DFT results

La<sub>5</sub>CuSb<sub>3</sub> (space group P6<sub>3</sub>/mcm)
functional: PBEsol
volume per atom: 28.7 A^3/atom

Rb2PtH4 (space group P42/mnm)
functional: r2SCAN
volume per atom: 20.7 A^3/atom

Fe<sub>3</sub>CoCu<sub>2</sub> (space group Pmma)
functional: r2SCAN
volume per atom: 11.6 A^3/atom

CaMg<sub>2</sub>Te<sub>3</sub> (space group P6<sub>3</sub>/mmc)
functional: r2SCAN
volume per atom: 28.3 A^3/atom

PdSi<sub>2</sub> (space group Fm-3m)
functional: r2SCAN
volume per atom: 16.0 A^3/atom

LuRu2Si2 (space group I4/mmm)
functional: r2SCAN
volume per atom: 16.1 A^3/atom
measured: volume = 16.06 Å³/atom (diffraction)

CdZnS2 (space group I-42d)
functional: r2SCAN+rVV10
volume per atom: 22.0 A^3/atom

Mo<sub>3</sub>OsIr<sub>3</sub> (space group P6<sub>3</sub>/m)
functional: r2SCAN+rVV10
volume per atom: 14.6 A^3/atom

PbGaF7 (space group P3121)
functional: r2SCAN
volume per atom: 15.4 A^3/atom

CaLaGaGeTe2 (space group R-3m)
functional: r2SCAN
volume per atom: 31.4 A^3/atom

V<sub>2</sub>O (space group P2<sub>1</sub>/c)
functional: r2SCAN
volume per atom: 10.6 A^3/atom

LiPrSiO<sub>4</sub> (space group I-4)
functional: r2SCAN
volume per atom: 12.1 A^3/atom

Al<sub>2</sub>Te<sub>5</sub> (space group C2/m)
functional: r2SCAN+rVV10
volume per atom: 32.5 A^3/atom

Ta<sub>15</sub>V<sub>2</sub>In<sub>2</sub> (space group P4/mmm)
functional: r2SCAN
volume per atom: 18.4 A^3/atom

antifluorite dipotassium oxide
functional: r2SCAN
volume per atom: 21.5 A^3/atom
measured: volume = 22.22 Å³/atom (diffraction)

K<sub>5</sub>As<sub>4</sub> (space group I4<sub>1</sub>/a)
functional: r2SCAN+rVV10
volume per atom: 33.3 A^3/atom

Sc<sub>2</sub>Os<sub>3</sub>Al (space group P6<sub>3</sub>/mmc)
functional: r2SCAN
volume per atom: 16.5 A^3/atom

Ca<sub>6</sub>Y<sub>2</sub>O<sub>9</sub> (space group P-31m)
functional: r2SCAN
volume per atom: 14.5 A^3/atom

Y<sub>5</sub>Co<sub>4</sub>Al<sub>3</sub> (space group Pmc2<sub>1</sub>)
functional: r2SCAN
volume per atom: 19.7 A^3/atom

Fe6SnSb (space group P-6m2)
functional: r2SCAN
volume per atom: 14.2 A^3/atom

CsY<sub>2</sub>CuTa<sub>4</sub>O<sub>14</sub> (space group P2<sub>1</sub>/c)
functional: HSE06
volume per atom: 15.0 A^3/atom

NbCo4Sb2Te2 (space group P42/m)
functional: r2SCAN
volume per atom: 19.7 A^3/atom

ThCr2Si2-type SrPd2Sb2 (space group I4/mmm)
functional: r2SCAN
volume per atom: 23.8 A^3/atom

VO(SO4) (space group Cc)
functional: r2SCAN+U+rVV10
volume per atom: 11.4 A^3/atom
measured: VO(SO4) (Pnma): volume = 11.70 Å³/atom (292 K, diffraction)